Computed values

Formula & Symmetry & Case & Functional & Remark & Result & expt. \\
\hline
SrS$_3$ & Aea2, No. 41 & - & HSE06 & - & theoretical bandgap energy 1.96 eV & - \\
Sc4Sb3S & Cmmm & - & r²SCAN+rVV10 & - & density 5.15 g/cc; decomposition energy ΔE$_d$ (compound minus competing phases) 60 meV per atom; cohesive energy per atom 4.85 eV/atom; DOS(E$_F$) 0.29 per eV per atom & - \\
rock-salt LuN & - & temperature: 300 & PET-MAD, anharmonic (SCPH), static frequency at 300 K, on a structure that the potential relaxed and DFT didn't & - & static-limit frequency of the softest q = 0 optical phonon at 300 K from SCPH with a machine-learned force field 320 cm⁻¹ & - \\
L12 MnNi$_3$ & - & - & r2SCAN & - & elastic shear modulus 100 GPa; Young modulus 254 GPa & - \\
MgZn$_2$P$_2$ & P$\bar{3}$m1, No. 164 & - & phonons at Γ and the response to a field (r²SCAN) & - & static dielectric constant used in AMSET 25.5; effective polar phonon frequency in energy units 39 meV & - \\
Hg$_2$GeSe$_4$ & I$\bar{4}$, No. 82 & - & r²SCANh & - & theoretical min. direct gap 1.32 eV; theoretical SOC-corrected band gap 1.20 eV; density 6.92 g/cc; decomposition energy ΔE$_d$ (compound minus competing phases) -10 meV per atom & band gap 1.17 eV (powder, UV-vis diffuse reflectance), band gap 1.17 eV (low-temperature tetragonal), density 7.231 g/cm³ (low-temperature tetragonal, calculated from lattice parameters, X-ray) \\
LiMn2Ni9 & P4/mmm & (113) surface & r2SCAN & - & surface formation energy 1.99 J/m² & - \\
Cd$_3$ZnS$_4$ & I$\bar{4}$2m, No. 121 & - & a fit to the RPA's screening (on r²SCAN's bands) & - & reciprocal screening length 1.24 Å⁻¹ & - \\
ZnSc$_2$S$_4$ & Fd$\bar{3}$m, No. 227 & - & full matrix elements in PBEsol, on HSE06's bands & - & full-matrix-element hole mobility 48 cm²/(V s) & - \\
Bi4Se3S3 & R3m & - & r²SCAN+rVV10 & - & total magnetic moment per atom 0.00 μB per atom & - \\
CrCo$_3$As$_4$ & Pm, No. 6 & (101) surface plane & r2SCAN & - & surface formation energy 1.13 J/m² & - \\
Sc$_7$Al$_3$ & Immm, No. 71 & (100) surface plane & PBEsol & - & surface formation energy 1.35 J/m² & - \\
Ca$_3$Zr$_2$O$_7$ & Cmcm, No. 63 & - & r2SCAN & - & E$_{form}$ -3.48 eV/atom & - \\
AgMg$_2$AlSe$_4$ & I$\bar{4}$2m, No. 121 & (110) surface plane & r2SCAN & - & surface formation energy 0.50 J/m² & - \\
Sm$_3$GaS$_6$ & Cmc2$_1$, No. 36 & - & HSE06 & 4f levels left out & theoretical min. direct gap 3.01 eV; theoretical SOC-corrected band gap 2.93 eV & - \\
Nb$_5$Cu$_4$Si$_4$ & I4/m, No. 87 & - & r2SCAN & - & lowest principal resistivity ρ$_{min}$ at 300 K (phonon scattering only) 28.47 μΩ·cm & - \\
CaSc$_2$O$_4$ & Cmce, No. 64 & - & a calculation of effective masses (r²SCAN on HSE06's structure, without spin-orbit coupling) & - & effective electron mass m$_n$* in the direction of lowest mass 0.57 m_e; electron effective mass in the heaviest direction 0.96 m_e; DOS effective mass of electrons m$_{de}$ 0.67 m_e; interband spacing to the next-higher band at the electron band edge 0.54 eV; smallest splitting between the lowest and next conduction bands near the conduction band minimum 0.49 eV; magnitude of the exchange splitting of the conduction band edge 0.00 eV & - \\
LaPd2Si & Cmcm & - & r2SCAN & - & volume per atom 20.1 Å3/atom & - \\
Sm3Au3Bi4 & I-43d & (310) surface & r2SCAN & may be polar & surface formation energy 0.84 J/m² & - \\
NbSe2 & P63mc & - & vdW-DF3-opt2 & - & density 6.47 g/cc; decomposition energy ΔE$_d$ (compound minus competing phases) -31 meV per atom; DOS(E$_F$) 0.95 per eV per atom & NbSe2 (hexagonal, P63/mmc): density 6.3 g/cm³ (298 K) \\
CeSiO4 & I41/amd & - & r2SCAN & - & bulk modulus B$_0$ 168 GPa & bulk modulus 171 GPa (zircon, powder, 300 K, high-pressure synchrotron XRD) \\
Fe$_8$Al & I4/mmm, No. 139 & (411) surface plane & r2SCAN & - & surface formation energy 2.48 J/m² & - \\
MgZn$_7$O$_8$ & Cm, No. 8 & - & r2SCAN & - & r2SCAN-BTE phonon thermal conductivity at 300 K, maximised over all directions 28.34 W/m·K; increase in κ$_L$ from natural abundance to isotopically pure at 300 K in r2SCAN 7.3 % & - \\
Ga$_3$AsTeSe$_2$ & Cm, No. 8 & (001) surface plane & r²SCAN+rVV10 & may be polar & surface formation energy 0.63 J/m² & - \\
BaSr$_3$Mn$_4$O$_{12}$ & P$\bar{6}$m2, No. 187 & - & Boltzmann equation in r²SCAN+U & without scattering by spins & ratio of maximum to minimum directional lattice thermal conductivity at 300 K from the Boltzmann transport equation with r2SCAN+U 1.30; lattice thermal conductivity along the least conductive direction at 300 K (BTE, r2SCAN+U) 2.84 W/m·K; average κ$_{lat}$ (r2SCAN+U, 300 K) 3.12 W/m·K & - \\
Cd$_2$Zn$_2$Te$_3$Se & C2, No. 5 & (101) surface plane & r2SCAN & - & valence band maximum below the vacuum level 5.60 eV & - \\
Na$_2$H$_4$Te$_2$O$_7$ & P$\bar{1}$, No. 2 & (010) surface plane & r²SCAN+rVV10 & - & surface formation energy 0.38 J/m² & - \\
Ta$_6$W$_5$Ru & Immm, No. 71 & - & the Boltzmann equation for a metal (on r²SCAN's electron-phonon coupling, with PBEsol's spin-orbit correction) & - & electron mean free path λ at 300 K (r2SCAN, with any SOC correction) 16.0 nm; phonon contribution to the electrical resistivity at 300 K at the r2SCAN level, with any spin-orbit coupling (SOC) correction included 6.97 μΩ·cm; electrical resistivity of a square nanowire 8 nm wide at 300 K (r2SCAN, with any SOC correction) 17.0 μΩ·cm; Drude transport lifetime τ$_{tr}$ at T = 300 K 19.19 fs; r2SCAN electrical resistivity anisotropy ratio (max/min, including any SOC correction) 1.26; phonon-limited resistivity at 300 K along the most conductive direction (r2SCAN, with any spin-orbit correction) 6.11 μΩ·cm & - \\
Ge2Se3 & P-3m1 & - & optB86b-vdW & - & density 5.72 g/cc; decomposition energy ΔE$_d$ (compound minus competing phases) 15 meV per atom; DOS(E$_F$) 0.43 per eV per atom & - \\
LaBi$_2$O$_4$I & P4/mmm, No. 123 & - & r²SCAN+rVV10 & - & total magnetic moment per atom 0.00 μB per atom & - \\
BaZnAsF & P4/nmm, No. 129 & - & G0W0 from r²SCAN (with r²SCAN's spin-orbit coupling added) & - & smallest direct bandgap in single-shot GW (G₀W₀) with spin–orbit effects 1.20 eV; theoretical minimum direct gap minus fundamental gap from G0W0 with spin-orbit coupling 0.00 eV & - \\
BiScS2 & R-3m & - & r²SCAN+rVV10 & - & density 5.42 g/cc; decomposition energy ΔE$_d$ (compound minus competing phases) 49 meV per atom; cohesive energy per atom 4.66 eV/atom; DOS(E$_F$) 0.14 per eV per atom & - \\